First-principles data

Within SevenNet-l3i5 (machine-learned potential), Ge₂N₂O [I4/mmm] is found to have a cell volume per atom of 13.6 Å3/atom. Experiment gives Ge2N2O (Cmc21) a volume of 13.68 Å³/atom (diffraction).
Within r²SCAN, GaAl₃Sc₄ [Cm] is found to have an average distance between Ga and its 9 nearest neighbours of 2.868 Å and an average distance between Al and its 9 nearest neighbours of 2.881 Å.
Within HSE, Pb₂Au₂LiNaTe₄ [P2] (uniaxially strained by -3% along [100]) (remark: without LO-TO splitting) is found to have a top zone-centre optical mode of 217 cm-1.
Within r²SCAN, La₂Zn [Cmcm] (remark: without LO-TO splitting) is found to have a top zone-centre optical mode of 122 cm-1.
Within HSE, Ta₂TiHfGe₂ [P4mm] is found to have a D(E) averaged from about 0.4 eV below to about 0.4 eV above E_F of 0.359 states/eV per atom and a maximum zone-centre vibrational frequency of the computational cell of 264.2 cm-1.
PbBa₄TeSe₄ [I4/m] was studied in PET-OMAD-S (machine-learned potential) (remark: without LO-TO splitting), where its top zone-centre optical mode equals 131 cm-1.
NiAs-type niobium monosulfide [P6₃/mmc] (uniaxially strained by +2% along [11̄00]) was studied in MACE-MPA-0 (machine-learned potential) (remark: without LO-TO splitting), where its top zone-centre optical mode equals 379 cm-1.
Within PET-OMat-S (machine-learned potential), In₃PSb₂ [Imm2] is found to have a lowest zone-center optical phonon frequency (negative if imaginary) of 42.48 cm-1, a lattice thermal conductivity (κ_xx + κ_yy + κ_zz)/3 at room temperature of 8.730 W m⁻¹ K⁻¹ and a direction-averaged lattice contribution to the thermal conductivity at room temperature with every element isotopically pure of 8.763 W m⁻¹ K⁻¹.
Ti₂NbTa₃C₆ [P3m1] was studied in GGA-PBEsol, where its calculated band gap E_g equals 0.00 eV.
half-Heusler PtMgSb was studied in vdW-DF-cx, where its D(E) averaged from about 0.2 eV below to about 0.2 eV above E_F equals 0.418 states/eV per atom and its ⟨v_F⟩ equals 7.959 10⁵ m/s.
Sc₃Se₂SF₃ [R32] was studied in r2SCAN+SOC, where its formation energy equals -2.85 eV/atom.
Within GGA-PBEsol, Hg₃MgSe₂Te₂ [Cmm2] is found to have a density of 6.953 g/cm³, a mean nearest-neighbor separation of 2.669 Å, a lattice parameter a of 8.864 Å, a cell length b of 8.924 Å, a c of 6.275 Å and a Mg-site bond length averaged over the 4 nearest neighbours of 2.690 Å.
In₃Ni₂ [P3̄m1] (uniaxially strained by +1.6% along [112̄0]) was studied in MACE-MPA-0 (machine-learned potential) (remark: without LO-TO splitting), where its top zone-centre optical mode equals 193 cm-1.
AlGa₇S₈ [P3m1] (uniaxially strained by -0.5% along [112̄0]) was studied in HSE06+D3(BJ), where its cell volume per atom equals 20.8 Å3/atom.
Rb2K2CdBi2 [R-3m] was studied in TASK, where its calculated band gap E_g equals 1.95 eV.
A15 Mo3Al [Pm-3n] was studied in r²SCAN, where its electrical resistivity at 300 K equals 21.6 μΩ-cm. As measured, it has a resistivity of 45.9 μΩ cm (293 K).